With DFT-PBE, we obtain for a slab cut parallel to the (001) plane of Ge2Si4Ta3 (approximately 13 Å in thickness, {0001}-oriented with respect to the parent hexagonal axes) an electronic density of states near the Fermi level (within about 0.2 eV) of 0.614 states/eV per atom.
Calculations on the (100) surface of CsCNS in Pnma (8.2 Å film) with DFT-PBE yield an ionization potential of 5.4 eV.
With DFT-PBEsol, we obtain for NbSe8TaTiV in P-1, #2 a density of 6.786 g/cc, an avg. NN distance r_NN of 2.505 angstrom, a lattice parameter along the a axis of 6.401 angstrom, a unit-cell parameter b of 6.572 angstrom, a cell length c of 6.574 angstrom and an average distance d_avg from Nb to the 6 nearest atoms of 2.559 angstrom.
With DFT-r2SCAN, we obtain for the (110) beta-AgLi surface in Pm-3m, #221 (6.7 Å thick layer) a work function Φ of 3.5 eV.
Calculations on IrNi3Ge2Si2 in Pm with SCAN (remark: doubtful: it includes the strain energy of another functional's geometry) yield a formation enthalpy of -0.5 eV/atom.
Calculations on AlInO3 in Cm, #8 with DFT-PBE yield a m_h* (harmonic average over directions) of 3.017 m0.
Calculations on Co5Fe2 in C2/m, #12 with EAM (force field) (remark: without LO-TO splitting) yield an ω_max(Γ) of 292 cm^-1.
With DFT-PBEsol, we obtain for Al2As5B3 in Cm, #8 a m_h* (harmonic average over directions) of 0.252 m0.
Calculations on a neutral nitrogen monovacancy (VN) in CNNbTi in R3m, #160 (28 atoms per supercell, pure elements as reference) with PET-OMat-S (machine-learned potential) yield a defect formation energy of 1.6 eV.
Calculations on CNZr2 in Pm, #6 with DFT-r2SCAN yield an electronic density of states near the Fermi level (within about 0.4 eV) of 0.331 states/eV per atom.
With optB88-vdW, we obtain for the (001) hafnium oxide surface in Pbca, #61 (15.2 Å thick layer) an ionization potential of 7.6 eV.
Calculations on a neutral cadmium-on-zinc antisite (CdZn) (site 3 of 4) in CdS4SeZn4 in Cm, #8 (supercell of 30 atoms) with HSE06@PBE yield a theoretical width of the largest electronic gap close to E_F of 1.586 eV and a theoretical electronic gap between occupied and empty levels of 1.586 eV.
With DFT-PBE, we obtain for a neutral germanium-on-silicon antisite (GeSi) (site 2 of 3) in Ge5Si3 in P3m1, #156 (32-atom cell, Si-rich growth conditions) a defect formation energy of -0.1 eV.
Calculations on a neutral zinc monovacancy (VZn) in ZnZr2 in I4/mmm, #139 (supercell of 27 atoms) with DFT (LDA) yield a mean outward NN displacement Δr around the defect of 0.013 angstrom and a maximum host-atom displacement of 0.195 angstrom.
Calculations on alumina in R3m, #160 with rigid-ion Morse (force field) yield a V/N of 9 Å³/atom. When Al2O3 (R-3c) is measured, the volume is 8.47 Å³/atom (diffraction).
Calculations on the (11-20) C2SiTi surface in P3m1, #156 (6.5 Å thick layer) with HSEsol yield an ionization potential of 4.7 eV.
Calculations on Co2SnZn in P4/mmm, #123 with MACE-MPA-0 (machine-learned potential) yield a V/N of 13 Å³/atom.
Calculations on the (110) HfSi4Ti surface in F222, #22 (8.5 Å thick layer) with DFT-PBEsol (remark: doubtful: it includes the strain energy of another functional's geometry) yield a specific surface energy of 2.4 J/m2.
With vdW-DF-C09, we obtain for Co2Ru in P-3m1, #164 (remark: doubtful: it includes the strain energy of another functional's geometry) a formation enthalpy of 0.2 eV/atom.
Calculations on scandium tantalate in Cmc2_1, #36 with HSEsol yield a theoretical electronic band gap of 4.9 eV.
Calculations on the (100) SSeSn2 surface in Pmn2_1, #31 (6.2 Å thick layer) with HSE06@PBE yield a theoretical lowest direct band-gap energy E_dir of 1.245 eV.
With DFT-PBE, we obtain for the (11-20) CdMg4Se5 surface in R3m, #160 (6.4 Å thick layer) a specific surface energy of 0.4 J/m2.
With PBE0@PBE, we obtain for the (001) rock-salt zinc oxide surface (6.4 Å thick layer) an ionization potential of 6.9 eV. Measurements on ZnO (P63mc) find an ionisation energy of 7.82 eV (photothreshold).
Calculations on Ba3Nb2O15Sr2Ta2 in P3m1, #156 with DFT-r2SCAN yield a V/N of 14 Å³/atom.
With DFT-PBE, we obtain for the (100) MoPt4V surface in C2/m, #12 (16.8 Å thick layer) an electronic density of states near the Fermi level (within about 0.2 eV) of 0.947 states/eV per atom.
With DFT (LDA), we obtain for iodine on the selenium site (ISe) (site 1 of 3) in HfPtSe3Te in Pm, #6 (16.7% I doping) an electronic density of states near the Fermi level (within about 0.4 eV) of 0.430 states/eV per atom.
Calculations on the (10-10) hexagonal cadmium telluride surface (15.9 Å thick layer) with PET-OMat-S+D3(BJ) (machine-learned potential) yield a specific surface energy of 0.3 J/m2.
With DFT-PBE, we obtain for C5Hf8N in C222, #21 an electronic density of states near the Fermi level (within about 0.4 eV) of 0.358 states/eV per atom and an energy relative to the composition-weighted average of Hf4N3 and Hf4C3 in their I4/mmm forms of -15.01 meV atom⁻¹.
Calculations on the (001) surface of GeSi2 in C2/m (3.8 Å film, hydrogen-capped) with DFT-PBE yield an EA of 3.0 eV.
Calculations on the (100) surface of Ru2GeSi in P21 (14.4 Å film) with DFT-r2SCAN yield a specific surface energy of 1.9 J/m2.
With DFT-PBE, we obtain for L12 Ni3Pd in Pm-3m an electronic density of states near the Fermi level (within about 0.4 eV) of 1.486 states/eV per atom, a spin polarisation in the vicinity of the Fermi level of -62.37 % and a largest on-site spin moment of 0.730 Bohr magnetons.
Calculations on dhcp silver with DFT-r2SCAN yield a V/N of 17 Å³/atom. Measurements on it find a volume of 18.04 Å³/atom (diffraction).